Mn2Co4SnSb in P4/mmm, no. 123 by DFT-r2SCAN => highest magnetic moment on any atom 3.49 Bohr magnetons, saturation magnetisation μ_0M_s 1.22 T, Fermi-level spin polarization magnitude 81 %, energy of the lowest non-ferromagnetic order relative to the ferromagnetic state 108 meV per magnetic atom; vs measured: Co2MnSn0.5Sb0.5 (alloy, Fm-3m): saturation moment per atom = 1.315 μB (5 K, SQUID)
Li3MnFe4O8 in P1, no. 1 by DFT-r2SCAN => calculated smallest direct band-gap energy Eg,dir 0.70 eV
PdCrO2 delafossite by r2SCAN+U => highest magnetic moment on any atom 2.39 Bohr magnetons, saturation magnetisation μ_0M_s 0.00 T, Fermi-level spin polarization magnitude 0.0 %, energy of the lowest non-ferromagnetic order relative to the ferromagnetic state -21 meV per magnetic atom; vs measured: ordered moment = 2.2 μB (delafossite, single crystal, for Cr, 2 K, single-crystal neutron diffraction)
CdHfF6 in Fm-3m, no. 225 by DFT-HSE06 => formation enthalpy -3.4 eV/atom
Fe2WO6 in Fdd2, no. 43 by r2SCAN+U => volume per atom 12 Å^3/atom; vs measured: Fe2WO6 (Pbcn): volume = 10.59 Å³/atom (diffraction)
ordered Ca3W0.5Mo0.5O6 in R-3, no. 148 by DFT-r2SCAN => density 4.28 g/cm^3, E_compound − E_competing phases 1 meV atom⁻¹, cohesive energy Ec 6.01 eV/atom
Ti3Mo3Os2 in R32 by DFT-r2SCAN => net magnetization 0.0 μ_B/atom
Ba2CoUO6 in Fm-3m, no. 225 by r2SCAN+U => highest magnetic moment on any atom 2.61 Bohr magnetons, saturation magnetisation μ_0M_s 0.00 T, energy of the lowest non-ferromagnetic order relative to the ferromagnetic state -1 meV per magnetic atom
FeCoSi in Pnma, no. 62 by DFT-PBEsol => volume per atom 10 Å^3/atom
MoB2O6 in P2 by DFT-r2SCAN => volume per atom 13 Å^3/atom
NSe2Cl3 in P-1, no. 2 by r2SCAN+D4 => density 3.07 g/cm^3, E_compound − E_competing phases 266 meV atom⁻¹
ordered Cs1.5Na0.5Pb4O9 in R-3m, no. 166 by a learned potential, quasi-harmonic to first order, on a structure that the potential relaxed and DFT didn't => orientationally averaged coefficient of linear thermal expansion α at 300 K from a machine-learned interatomic potential 14.6 10⁻⁶/K, Grüneisen parameter γ at 300 K (MLIP) 0.92, thermal pressure coefficient at 300 K from a machine-learning potential 1.55 MPa/K, αa(300 K) from a machine-learned interatomic potential 8.2 10⁻⁶/K, b-axis CTE at 300 K (ML potential) 8.2 10⁻⁶/K, MLIP-predicted c-axis CTE at 300 K 27.5 10⁻⁶/K
NaFeBr4 in P212121, no. 19 by r2SCAN+rVV10 => net magnetization 0.0 μ_B/atom
Cs4CuO4 in P-421c by DFT-r2SCAN (remark: the magnetic order is undecided) => highest magnetic moment on any atom 1.03 Bohr magnetons, saturation magnetisation μ_0M_s 0.15 T, energy of the lowest non-ferromagnetic order relative to the ferromagnetic state 1 meV per magnetic atom
Cs2NdBiO5 in Imma, no. 74 by DFT-r2SCAN => formation enthalpy -1.7 eV/atom
K2LiInF6 in P-3m1, no. 164 by PBE0 => calculated band gap 8.3 eV